Relaxed structures from a DFT study of Pt on Ta's site in SrBi2Ta2O9 (Cmc21)

They can include metastable forms and reference structures, such as a clean host or a free molecule. Learned potentials proposed many of the starting structures, and made any amorphous part.

A periodic cell (Bi16O72PtSr8Ta15, charge +1, net moment 2 μB), relaxed in HSE06 with forces of up to 0.15 eV/Å left:
112
Lattice="0 0 -11.1166 0 11.1055 -5.5583 12.5713 -2.7764 0" pbc="T T T"
O 10.523 8.381 -15.488
O 1.694 8.336 -15.435
O 6.245 8.48 -15.118
O 8.66 4.524 -14.144
O 0.011 6.683 -14.093
O 3.926 7.307 -14.136
Ta 10.504 4.166 -14.017
Ta 2.082 6.94 -14.022
Sr 0.008 9.695 -14.011
Bi 5.019 4.005 -13.479
Bi 7.53 6.762 -13.452
Bi 5.007 9.532 -13.45
O 10.502 2.707 -12.724
O 2.115 5.475 -12.719
O 10.888 5.501 -12.653
O 1.696 8.269 -12.653
O 10.508 8.273 -12.74
O 1.685 2.732 -12.645
O 6.25 2.615 -12.359
O 6.315 5.403 -12.335
O 6.253 8.192 -12.338
O 8.662 1.008 -11.353
O 3.922 3.75 -11.36
O 3.925 9.313 -11.352
Sr 0.005 1.372 -11.25
O 0.022 4.379 -11.283
O 8.657 6.556 -11.345
Ta 2.078 9.723 -11.261
O 0.008 9.947 -11.325
Ta 10.489 1.373 -11.238
Ta 2.086 4.149 -11.238
Sr 0.013 6.923 -11.223
Ta 10.499 6.929 -11.241
Bi 5.091 1.596 -10.821
Bi 7.484 -1.201 -10.724
Bi 7.552 4.385 -10.657
Bi 5.006 7.157 -10.679
O 2.116 0.025 -9.914
O 10.89 0.002 -9.859
O 10.494 2.816 -9.94
O 2.12 5.607 -9.944
O 10.896 5.584 -9.88
O 1.702 8.377 -9.882
O 10.481 8.373 -9.946
O 1.683 2.794 -9.843
O 6.301 0.161 -9.582
O 6.228 2.914 -9.567
O 6.261 8.476 -9.559
O 6.308 5.705 -9.53
O 8.662 4.555 -8.573
O 3.93 7.348 -8.555
Ta 10.398 -1.367 -8.464
O 8.605 -1.056 -8.526
O 0.092 1.103 -8.518
Pt 1.975 1.383 -8.486
O 3.758 1.688 -8.495
Sr 0.002 4.187 -8.452
Ta 10.499 4.182 -8.458
O 0.015 6.715 -8.537
Ta 2.08 6.964 -8.461
Sr 0.016 9.731 -8.454
Bi 7.501 1.237 -7.916
Bi 5.071 4.083 -7.883
Bi 7.556 6.798 -7.905
Bi 4.989 9.508 -7.91
O 2.113 -0.055 -7.159
O 10.496 2.722 -7.175
O 2.102 5.514 -7.17
O 10.486 8.274 -7.167
O 10.895 -0.057 -7.111
O 1.638 2.726 -7.101
O 10.894 5.518 -7.089
O 1.697 8.306 -7.086
O 6.289 -0.126 -6.785
O 6.232 2.644 -6.808
O 6.315 5.445 -6.787
O 6.275 8.227 -6.777
O 8.655 1.015 -5.809
O 3.924 3.79 -5.825
O 0.011 4.389 -5.772
O 8.66 6.576 -5.781
O 3.923 9.322 -5.801
Sr 0.01 1.371 -5.673
Ta 10.491 1.372 -5.689
Ta 2.076 4.139 -5.698
Sr 0.014 6.919 -5.677
Ta 10.502 6.928 -5.678
Ta 2.081 9.714 -5.668
O 0.013 9.955 -5.742
Bi 7.53 -1.186 -5.138
Bi 5.017 1.603 -5.109
Bi 7.569 4.376 -5.081
Bi 5.002 7.15 -5.106
O 2.097 0.039 -4.37
O 10.492 2.811 -4.392
O 2.103 5.572 -4.389
O 10.886 0.026 -4.324
O 1.7 2.803 -4.317
O 10.891 5.574 -4.316
O 6.313 0.155 -4.002
O 6.268 2.933 -3.99
O 6.305 5.701 -3.99
O 8.651 -0.995 -3.003
O 0.002 1.15 -2.973
O 3.926 1.781 -3.007
Ta 10.496 -1.375 -2.902
Ta 2.085 1.399 -2.901
Sr 0.01 4.163 -2.897
Bi 7.566 1.176 -2.386
O 2.098 -0.048 -1.595
O 10.893 -0.042 -1.531
O 6.278 -0.097 -1.213

A periodic cell (Bi16O72PtSr8Ta15, net moment 1 μB), relaxed in HSE06 with forces of up to 0.18 eV/Å left:
112
Lattice="0 0 -11.1166 0 11.1055 -5.5583 12.5713 -2.7764 0" pbc="T T T"
O 10.476 8.382 -15.51
O 1.686 8.338 -15.439
O 6.243 8.475 -15.121
O 8.653 4.533 -14.138
O -0.001 6.684 -14.093
O 3.92 7.311 -14.132
Ta 10.498 4.171 -14.02
Ta 2.077 6.934 -14.029
Sr 0.01 9.719 -14.014
Bi 5.01 3.979 -13.472
Bi 5.007 9.522 -13.455
Bi 7.534 6.749 -13.446
O 1.673 2.74 -12.652
O 10.485 2.706 -12.736
O 2.103 5.489 -12.711
O 10.886 5.502 -12.652
O 1.684 8.279 -12.661
O 10.466 8.262 -12.741
O 6.243 2.62 -12.347
O 6.306 5.396 -12.337
O 6.249 8.184 -12.342
O 8.652 1.01 -11.354
O 3.915 3.754 -11.359
O 3.92 9.31 -11.35
O 0.009 4.393 -11.294
O 8.649 6.542 -11.348
O 12.562 7.172 -11.319
Ta 2.076 9.735 -11.282
Sr 0.008 1.372 -11.221
Ta 10.486 1.376 -11.241
Ta 2.074 4.145 -11.23
Sr 0.015 6.931 -11.226
Ta 10.49 6.929 -11.242
Bi 5.024 1.588 -10.756
Bi 7.499 -1.199 -10.706
Bi 7.522 4.362 -10.668
Bi 5.001 7.156 -10.677
O 10.481 2.824 -9.951
O 10.47 8.376 -9.953
O 2.134 0.018 -9.913
O 10.884 0.022 -9.869
O 1.685 2.8 -9.858
O 2.107 5.601 -9.937
O 10.886 5.584 -9.875
O 1.689 8.371 -9.887
O 6.286 0.148 -9.569
O 6.215 2.905 -9.562
O 6.26 8.471 -9.558
O 6.291 5.692 -9.542
O 8.652 4.549 -8.566
O 3.925 7.341 -8.566
Ta 10.448 -1.372 -8.464
O 8.636 -1.019 -8.544
O 0.006 1.101 -8.518
Pt 1.972 1.395 -8.487
O 3.828 1.755 -8.491
Sr 0.005 4.179 -8.45
Ta 10.49 4.181 -8.462
O 0.005 6.705 -8.538
Ta 2.072 6.978 -8.465
Sr 0.017 9.732 -8.461
Bi 7.515 1.208 -7.914
Bi 5.029 4.018 -7.871
Bi 7.538 6.76 -7.912
Bi 4.996 9.51 -7.901
O 10.483 2.717 -7.181
O 2.096 5.532 -7.157
O 10.48 8.267 -7.18
O 2.098 -0.044 -7.136
O 10.883 -0.046 -7.1
O 1.654 2.764 -7.095
O 10.894 5.512 -7.092
O 1.689 8.315 -7.095
O 6.289 -0.132 -6.785
O 6.246 2.637 -6.788
O 6.297 5.416 -6.788
O 6.263 8.199 -6.778
O 8.648 1.01 -5.802
O 12.569 1.629 -5.761
O 3.931 3.806 -5.795
O 8.655 6.556 -5.799
O 3.92 9.325 -5.805
Sr 0.021 1.373 -5.708
Ta 10.488 1.375 -5.688
Ta 2.074 4.13 -5.715
Sr 0.017 6.925 -5.681
Ta 10.494 6.929 -5.684
Ta 2.08 9.73 -5.656
O 0.002 9.961 -5.741
Bi 7.535 -1.187 -5.125
Bi 5.017 1.59 -5.122
Bi 7.553 4.363 -5.099
Bi 5.007 7.138 -5.114
O 2.089 0.032 -4.36
O 10.473 2.822 -4.396
O 2.089 5.574 -4.379
O 10.887 0.031 -4.323
O 1.691 2.802 -4.32
O 10.887 5.58 -4.317
O 6.307 0.153 -4.006
O 6.26 2.923 -3.993
O 6.306 5.698 -3.999
O 12.566 -1.63 -2.98
O 8.654 -1.001 -3.021
O 3.918 1.778 -3.006
Ta 10.498 -1.376 -2.907
Ta 2.075 1.399 -2.905
Sr 0.011 4.168 -2.904
Bi 7.542 1.189 -2.361
O 2.086 -0.036 -1.588
O 10.889 -0.045 -1.531
O 6.295 -0.132 -1.221

A periodic cell (Bi16O72PtSr8Ta15, charge -1), relaxed in HSE06:
112
Lattice="0 0 -11.1166 0 11.1055 -5.5583 12.5713 -2.7764 0" pbc="T T T"
O 10.461 8.393 -15.522
O 1.684 8.345 -15.439
O 6.245 8.469 -15.129
O 8.658 4.545 -14.129
O 0.001 6.688 -14.098
O 3.918 7.317 -14.127
Ta 10.493 4.178 -14.024
Ta 2.083 6.936 -14.032
Sr 0.02 9.724 -14.013
Bi 5.011 3.945 -13.451
Bi 7.533 6.737 -13.462
Bi 5.011 9.526 -13.456
O 1.675 2.747 -12.65
O 10.483 2.704 -12.744
O 2.093 5.498 -12.712
O 1.683 8.289 -12.662
O 10.441 8.254 -12.747
O 10.899 5.502 -12.65
O 6.245 2.636 -12.338
O 6.305 5.4 -12.341
O 6.253 8.178 -12.347
O 8.656 6.521 -11.353
O 8.653 1.009 -11.344
O 3.917 3.78 -11.346
O 0.004 4.404 -11.298
O 12.562 7.185 -11.329
O 3.926 9.313 -11.349
Ta 2.086 9.752 -11.3
Sr 0.016 1.38 -11.212
Ta 10.488 1.379 -11.242
Ta 2.074 4.151 -11.224
Sr 0.02 6.94 -11.229
Ta 10.489 6.929 -11.247
Bi 7.504 -1.198 -10.701
Bi 7.492 4.335 -10.692
Bi 5.013 7.148 -10.688
Bi 4.89 1.569 -10.554
O 10.478 2.835 -9.96
O 10.474 8.383 -9.964
O 2.156 0.03 -9.92
O 10.891 0.036 -9.869
O 1.705 2.817 -9.864
O 2.097 5.614 -9.938
O 10.893 5.59 -9.87
O 1.687 8.381 -9.887
O 6.301 5.696 -9.573
O 6.257 8.473 -9.565
O 6.278 0.129 -9.548
O 6.211 2.9 -9.535
O 8.653 -0.993 -8.553
O 8.654 4.546 -8.562
O 3.923 7.34 -8.572
O 12.551 -1.682 -8.51
Ta 10.477 -1.374 -8.462
Pt 1.985 1.413 -8.496
O 3.941 1.794 -8.536
Sr 0.012 4.178 -8.451
Ta 10.492 4.183 -8.464
O 0.002 6.7 -8.539
Ta 2.078 6.991 -8.47
Sr 0.021 9.737 -8.465
Bi 7.51 1.195 -7.912
Bi 4.936 3.911 -7.898
Bi 7.518 6.714 -7.91
Bi 5.018 9.519 -7.902
O 10.48 2.71 -7.188
O 2.098 5.541 -7.153
O 10.483 8.26 -7.188
O 2.136 -0.032 -7.135
O 10.886 -0.044 -7.089
O 1.663 2.78 -7.102
O 10.902 5.509 -7.09
O 1.682 8.323 -7.095
O 6.301 -0.147 -6.777
O 6.236 2.626 -6.777
O 6.294 5.402 -6.768
O 6.251 8.177 -6.78
O 8.65 1.009 -5.796
O 12.567 1.638 -5.762
O 3.915 3.768 -5.782
O 8.663 6.545 -5.796
O 3.921 9.33 -5.808
Sr 0.029 1.377 -5.712
Ta 10.487 1.378 -5.687
Ta 2.066 4.13 -5.719
Sr 0.021 6.93 -5.68
Ta 10.493 6.933 -5.685
Ta 2.087 9.738 -5.653
O 0.003 9.974 -5.736
Bi 7.541 -1.188 -5.111
Bi 5.014 1.57 -5.136
Bi 7.515 4.351 -5.143
Bi 5.026 7.121 -5.138
O 2.084 0.038 -4.36
O 10.477 2.833 -4.403
O 2.091 5.58 -4.38
O 10.897 0.038 -4.319
O 1.673 2.808 -4.315
O 10.897 5.592 -4.312
O 6.307 0.15 -4.003
O 6.244 2.914 -4.013
O 6.312 5.699 -4.006
O 12.567 -1.631 -2.982
O 8.664 -1.007 -3.029
O 3.912 1.773 -3.014
Ta 10.498 -1.376 -2.908
Ta 2.072 1.403 -2.908
Sr 0.009 4.177 -2.899
Bi 7.51 1.221 -2.325
O 2.083 -0.029 -1.586
O 10.895 -0.048 -1.526
O 6.328 -0.18 -1.238

A periodic cell (Bi16O72PtSr8Ta15, charge -2, net moment 1 μB), relaxed in HSE06 with forces of up to 0.11 eV/Å left:
112
Lattice="0 0 -11.1166 0 11.1055 -5.5583 12.5713 -2.7764 0" pbc="T T T"
O 10.292 8.405 -15.56
O 1.678 8.341 -15.438
O 6.252 8.461 -15.135
O 12.563 3.916 -14.105
O 8.658 4.559 -14.101
O 3.914 7.32 -14.112
Ta 10.488 4.181 -14.018
Ta 2.084 6.928 -14.032
Sr 0.038 9.721 -14.006
Bi 5.026 3.955 -13.458
Bi 7.543 6.732 -13.472
Bi 5.009 9.511 -13.455
O 10.491 2.7 -12.756
O 2.067 5.495 -12.717
O 10.324 8.236 -12.744
O 1.671 8.275 -12.65
O 1.683 2.741 -12.64
O 10.899 5.5 -12.637
O 6.277 2.66 -12.361
O 6.309 5.409 -12.347
O 6.255 8.176 -12.35
O 8.641 1.019 -11.364
O 3.934 3.823 -11.35
O 12.543 7.208 -11.353
O 12.565 1.615 -11.282
O 8.651 6.523 -11.336
O 3.921 9.297 -11.347
Ta 2.084 9.74 -11.296
Sr 0.019 1.404 -11.164
Ta 10.48 1.38 -11.229
Ta 2.088 4.144 -11.211
Sr 0.015 6.924 -11.226
Ta 10.485 6.929 -11.239
Bi 7.543 -1.201 -10.678
Bi 7.545 4.351 -10.714
Bi 5.027 7.133 -10.686
Bi 4.937 1.581 -10.518
O 10.452 2.859 -9.978
O 10.484 8.395 -9.972
O 2.199 -0.001 -9.92
O 10.832 0.064 -9.853
O 1.747 2.828 -9.861
O 2.091 5.623 -9.943
O 10.901 5.599 -9.859
O 1.651 8.376 -9.875
O 6.291 0.127 -9.567
O 6.312 2.935 -9.571
O 6.337 5.712 -9.591
O 6.252 8.482 -9.571
O 12.343 -1.735 -8.593
O 8.57 -0.948 -8.585
O 8.665 4.574 -8.555
O 3.907 7.338 -8.578
Pt 2.037 1.393 -8.478
O 4.214 1.842 -8.497
O 12.559 3.888 -8.546
Ta 10.5 4.184 -8.454
Ta 2.068 6.989 -8.468
Sr 0.015 9.749 -8.452
Ta 10.439 -1.402 -8.441
Sr 0.012 4.142 -8.446
Bi 7.527 1.168 -7.923
Bi 4.974 3.868 -7.935
Bi 7.543 6.715 -7.918
Bi 5.027 9.535 -7.905
O 10.459 2.693 -7.198
O 10.486 8.241 -7.209
O 2.137 -0.066 -7.113
O 10.846 -0.064 -7.07
O 1.652 2.775 -7.071
O 2.083 5.54 -7.148
O 10.924 5.496 -7.08
O 1.647 8.316 -7.095
O 6.292 -0.142 -6.778
O 6.321 5.429 -6.751
O 6.24 8.168 -6.793
O 6.304 2.672 -6.737
O 8.643 1 -5.78
O 12.549 1.636 -5.76
O 3.917 3.769 -5.792
O 8.666 6.509 -5.83
O 3.917 9.31 -5.828
Sr 0.034 1.386 -5.703
Ta 10.48 1.38 -5.68
Ta 2.072 4.119 -5.726
Sr 0.02 6.923 -5.667
Ta 10.484 6.945 -5.674
O 12.556 7.231 -5.697
Ta 2.091 9.737 -5.648
Bi 5.036 1.579 -5.16
Bi 7.516 4.343 -5.181
Bi 5.049 7.111 -5.166
Bi 7.541 -1.189 -5.115
O 10.458 2.852 -4.413
O 2.081 5.58 -4.377
O 2.071 0.028 -4.35
O 10.896 0.051 -4.303
O 1.671 2.812 -4.303
O 10.889 5.61 -4.299
O 6.307 0.152 -4.018
O 6.245 2.918 -4.016
O 6.326 5.697 -4.011
O 12.566 -1.623 -2.984
O 8.666 -1.02 -3.039
O 3.912 1.764 -3.023
Ta 10.502 -1.374 -2.902
Ta 2.076 1.401 -2.905
Sr 0.014 4.178 -2.884
Bi 7.516 1.227 -2.331
O 2.072 -0.036 -1.586
O 10.889 -0.059 -1.513
O 6.336 -0.177 -1.26

A periodic cell (Bi16O72PtSr8Ta15, charge -3), relaxed in HSE06 with forces of up to 0.11 eV/Å left:
112
Lattice="0 0 -11.1166 0 11.1055 -5.5583 12.5713 -2.7764 0" pbc="T T T"
O 10.149 8.381 -15.578
O 1.676 8.343 -15.445
O 6.274 8.407 -15.157
O 12.563 3.93 -14.116
O 3.904 7.326 -14.103
Ta 10.485 4.187 -14.013
O 8.661 4.539 -14.043
Ta 2.07 6.929 -14.035
Sr 0.038 9.731 -14.024
Bi 7.515 6.744 -13.532
Bi 5.014 3.951 -13.431
Bi 4.962 9.469 -13.432
O 10.53 2.716 -12.741
O 2.038 5.511 -12.714
O 1.652 8.283 -12.657
O 10.241 8.267 -12.705
O 1.697 2.75 -12.642
O 10.903 5.525 -12.639
O 6.319 5.393 -12.373
O 6.235 8.133 -12.372
O 6.228 2.619 -12.322
O 8.639 1.023 -11.384
O 3.938 3.887 -11.362
O 12.547 7.247 -11.38
O 3.902 9.262 -11.377
O 8.648 6.548 -11.311
Ta 2.067 9.752 -11.314
Ta 10.465 1.38 -11.219
O 12.57 1.591 -11.244
Ta 2.089 4.151 -11.203
Sr 0.005 6.913 -11.229
Ta 10.475 6.939 -11.238
Sr 0.022 1.419 -11.124
Bi 7.592 4.391 -10.76
Bi 7.586 -1.274 -10.711
Bi 5.015 7.112 -10.68
Bi 4.968 1.591 -10.465
O 10.44 2.872 -9.981
O 10.508 8.392 -9.954
O 2.242 -0.004 -9.919
O 1.824 2.832 -9.855
O 2.079 5.631 -9.943
O 10.916 5.604 -9.864
O 1.626 8.381 -9.876
O 10.787 0.086 -9.838
O 6.281 0.052 -9.728
O 6.363 3.024 -9.638
O 6.358 5.73 -9.615
O 6.224 8.5 -9.595
O 12.167 -1.811 -8.699
O 8.488 -1.004 -8.687
O 8.674 4.608 -8.563
O 3.893 7.323 -8.592
Pt 2.115 1.396 -8.487
O 12.552 3.866 -8.549
Ta 2.051 7.001 -8.474
Ta 10.363 -1.394 -8.42
Sr 0.014 4.123 -8.445
Ta 10.501 4.186 -8.449
Sr 0.004 9.764 -8.449
O 4.959 1.618 -8.242
Bi 7.19 1.206 -7.997
Bi 7.558 6.73 -7.957
Bi 5.021 9.552 -7.925
Bi 5.029 3.86 -7.844
O 10.446 2.707 -7.178
O 10.513 8.254 -7.209
O 2.182 -0.058 -7.117
O 10.814 -0.058 -7.065
O 1.722 2.78 -7.084
O 10.942 5.497 -7.091
O 2.081 5.555 -7.144
O 1.625 8.323 -7.102
O 6.319 5.439 -6.794
O 6.218 8.157 -6.828
O 6.253 -0.23 -6.709
O 6.402 2.826 -6.555
O 8.661 6.5 -5.906
O 12.564 1.618 -5.773
O 3.931 3.813 -5.777
O 3.908 9.294 -5.836
O 8.632 0.99 -5.666
Sr 0.041 1.412 -5.722
Ta 10.431 1.381 -5.678
Ta 2.063 4.129 -5.737
Sr 0.008 6.916 -5.667
Ta 10.465 6.964 -5.671
O 12.544 7.25 -5.663
Ta 2.092 9.745 -5.643
Bi 7.523 4.317 -5.183
Bi 5.043 7.108 -5.203
Bi 7.544 -1.179 -5.137
Bi 5.036 1.598 -5.097
O 2.08 0.026 -4.353
O 10.47 2.851 -4.4
O 2.076 5.585 -4.37
O 10.914 0.051 -4.302
O 1.687 2.815 -4.309
O 10.863 5.61 -4.304
O 6.299 0.144 -4.015
O 6.306 5.682 -4.034
O 6.274 2.904 -3.934
O 8.676 -1.025 -3.021
O 0.014 1.165 -2.994
O 3.912 1.748 -3.037
Ta 10.503 -1.359 -2.904
Ta 2.061 1.403 -2.904
Sr 0.013 4.186 -2.889
Bi 7.491 1.231 -2.332
O 2.062 -0.031 -1.583
O 10.904 -0.05 -1.51
O 6.303 -0.173 -1.301

A periodic cell (Bi16O72PtSr8Ta15, charge +3), relaxed in HSE06 with forces of up to 0.13 eV/Å left:
112
Lattice="0 0 -11.1166 0 11.1055 -5.5583 12.5713 -2.7764 0" pbc="T T T"
O 1.722 8.357 -15.417
O 10.688 8.358 -15.394
O 6.23 8.462 -15.16
O 3.929 7.289 -14.16
O 12.561 3.929 -14.059
O 8.617 4.464 -14.106
Ta 10.449 4.112 -13.991
Sr 12.484 6.705 -14.042
Ta 2.092 6.914 -14.038
Bi 5.026 4.038 -13.531
Bi 7.452 6.802 -13.5
Bi 4.955 9.557 -13.488
O 10.508 2.678 -12.68
O 2.187 5.454 -12.722
O 10.471 8.284 -12.721
O 10.802 5.477 -12.638
O 1.691 8.241 -12.63
O 6.207 8.227 -12.351
O 6.188 2.565 -12.316
O 6.271 5.433 -12.326
O 3.832 9.568 -11.517
O 12.563 7.142 -11.355
O 8.64 0.989 -11.331
Sr 0.005 1.363 -11.322
O 3.931 3.555 -11.32
O 0.076 4.369 -11.289
O 8.622 6.619 -11.307
Ta 10.436 1.326 -11.215
Sr 12.53 4.117 -11.233
Ta 2.039 4.168 -11.245
Ta 10.476 6.94 -11.24
Ta 1.988 9.622 -11.176
Bi 7.334 -1.207 -10.888
Bi 7.698 4.526 -10.654
Bi 5.042 7.087 -10.667
Bi 5.174 1.925 -10.622
O 2.28 0.113 -10.025
O 1.604 2.813 -9.881
O 10.509 2.771 -9.91
O 2.175 5.584 -9.942
O 10.896 5.572 -9.894
O 10.494 8.352 -9.905
O 10.918 -0.068 -9.84
O 6.114 0.255 -9.786
O 1.725 8.347 -9.85
O 6.368 5.796 -9.551
O 6.199 8.532 -9.613
O 6.384 3.099 -9.488
O 4.03 2.034 -8.897
Pt 2.203 1.482 -8.61
O 8.695 4.602 -8.593
O 0.026 6.708 -8.556
Ta 10.252 -1.378 -8.457
O 8.489 -1.083 -8.509
Ta 10.528 4.184 -8.454
O 3.947 7.303 -8.532
Sr 0.011 4.186 -8.443
Ta 2.099 6.926 -8.401
Sr 12.567 6.961 -8.41
Bi 7.596 6.861 -7.854
Bi 4.899 9.505 -7.949
O 0.654 0.568 -7.826
Bi 7.533 1.293 -7.824
Bi 5.096 4.14 -7.822
O 1.865 -0.006 -7.299
O 10.941 -0.12 -7.16
O 10.514 2.735 -7.161
O 1.865 2.783 -7.144
O 2.085 5.518 -7.126
O 10.894 5.534 -7.073
O 1.7 8.286 -7.088
O 10.505 8.295 -7.11
O 6.268 -0.12 -6.851
O 6.381 5.508 -6.751
O 6.263 8.277 -6.8
O 6.292 2.707 -6.738
O 8.671 1.023 -5.929
O 12.558 1.549 -5.792
O 3.929 9.257 -5.847
Ta 10.531 1.364 -5.697
O 3.991 3.897 -5.715
Ta 2.127 4.084 -5.711
O 8.663 6.675 -5.732
Sr 0.028 6.894 -5.662
Ta 2.1 9.732 -5.654
O 0.05 9.936 -5.713
Sr 12.547 -1.387 -5.569
Ta 10.511 6.919 -5.65
Bi 7.469 -1.239 -5.226
Bi 4.989 1.596 -5.098
Bi 7.551 4.362 -5.063
Bi 4.956 7.145 -5.132
O 2.008 0.042 -4.423
O 10.481 2.752 -4.366
O 2.032 5.571 -4.376
O 10.826 0.004 -4.326
O 1.705 2.791 -4.328
O 10.827 5.512 -4.327
O 6.342 0.19 -4.101
O 6.263 2.923 -3.942
O 6.253 5.663 -3.948
O 3.928 1.72 -3.066
O 8.623 -0.998 -2.96
O 12.556 -1.606 -2.947
Ta 10.463 -1.381 -2.882
Ta 2.085 1.385 -2.904
Sr 0.007 4.152 -2.913
Bi 7.536 1.112 -2.454
O 2.098 -0.092 -1.649
O 1.708 2.722 -1.558
O 10.885 -0.032 -1.519
O 6.222 -0.134 -1.345

A periodic cell (Bi16O72PtSr8Ta15, charge +5), relaxed in DD-RSH-CAM with forces of up to 0.10 eV/Å left:
112
Lattice="0 0 -11.1166 0 11.1055 -5.5583 12.5713 -2.7764 0" pbc="T T T"
O 10.484 8.367 -15.491
O 1.698 8.363 -15.447
O 5.999 8.725 -15.039
O 8.686 4.534 -14.165
O 0.053 6.663 -14.117
Sr 0 9.752 -14.064
Ta 10.546 4.162 -14.034
Ta 2.011 6.95 -14.022
O 3.907 7.582 -14.017
Bi 7.651 6.578 -13.458
Bi 5.012 3.884 -13.396
Bi 5.116 9.134 -13.244
O 10.514 2.729 -12.726
O 2.169 5.516 -12.714
O 10.924 5.517 -12.702
O 1.628 8.316 -12.685
O 10.497 8.294 -12.72
O 6.494 5.162 -12.417
O 6.041 2.388 -12.189
O 6.308 7.9 -12.237
O 3.948 9.384 -11.615
O 8.648 0.92 -11.389
O 8.715 6.408 -11.365
Ta 2.018 9.802 -11.358
O 3.883 3.501 -11.253
O 0.027 4.424 -11.323
Ta 10.559 6.948 -11.254
O 0.013 9.96 -11.306
Sr 12.569 -1.409 -11.226
Ta 10.462 1.375 -11.242
Ta 1.945 4.17 -11.227
Sr 0.019 6.972 -11.227
Bi 7.358 -1.105 -10.803
Bi 7.782 4.533 -10.657
Bi 4.977 1.954 -10.468
Bi 5.019 7.008 -10.485
O 2.182 0.106 -9.958
O 2.13 5.594 -9.959
O 10.896 0.03 -9.908
O 1.612 2.845 -9.887
O 10.46 2.806 -9.946
O 10.916 5.586 -9.918
O 1.814 8.398 -9.938
O 10.443 8.355 -9.949
O 6.031 0.362 -9.832
O 6.477 5.798 -9.63
O 6.207 8.477 -9.486
O 6.139 3.227 -9.35
O 3.911 2.07 -8.632
O 8.728 4.692 -8.56
O 0.02 6.768 -8.63
Ta 10.498 -1.362 -8.477
O 8.685 -0.942 -8.495
O 0.016 1.102 -8.538
Sr 12.553 1.446 -8.484
Pt 1.943 1.481 -8.524
Ta 10.558 4.213 -8.457
Ta 2.058 7.02 -8.482
O 3.956 7.261 -8.5
Sr 0.057 9.745 -8.479
Bi 7.666 0.961 -7.813
Bi 7.576 6.683 -7.817
Bi 4.902 9.405 -7.832
Bi 5.167 3.659 -7.611
O 2.057 0.033 -7.152
O 10.569 2.757 -7.171
O 1.97 5.593 -7.161
O 10.53 8.3 -7.164
O 10.946 0.001 -7.134
O 1.611 2.83 -7.127
O 10.958 5.547 -7.116
O 1.699 8.353 -7.143
O 6.222 -0.387 -7.008
O 6.224 5.255 -6.911
O 6.313 2.39 -6.603
O 6.196 8.131 -6.624
O 3.935 3.849 -6.06
O 8.678 0.938 -5.922
Ta 1.969 4.182 -5.758
O 8.695 6.474 -5.822
O 3.879 9.261 -5.818
Sr 0.043 1.406 -5.747
Ta 10.512 1.37 -5.705
O 0.028 4.427 -5.687
Ta 10.517 6.922 -5.679
Sr 0.042 6.976 -5.715
O 0.022 9.957 -5.707
Ta 2.053 9.772 -5.641
Bi 4.894 7.202 -5.093
Bi 7.553 4.333 -4.963
Bi 7.605 -1.35 -4.926
Bi 4.987 1.441 -4.926
O 2.111 0.042 -4.394
O 10.877 0.031 -4.366
O 1.792 2.837 -4.364
O 10.477 2.797 -4.391
O 2.21 5.621 -4.391
O 10.914 5.559 -4.338
O 6.402 0.158 -4.067
O 6.344 5.795 -4.04
O 6.178 2.941 -3.889
O 12.565 -1.588 -3.06
O 8.677 -0.964 -3.05
O 3.925 1.726 -2.975
Ta 10.566 -1.378 -2.905
Ta 2.066 1.408 -2.912
Sr 0 4.142 -2.937
Bi 7.569 1.107 -2.327
O 2.036 -0.013 -1.606
O 10.903 -0.021 -1.565
O 1.667 2.765 -1.581
O 6.385 -0.322 -1.39
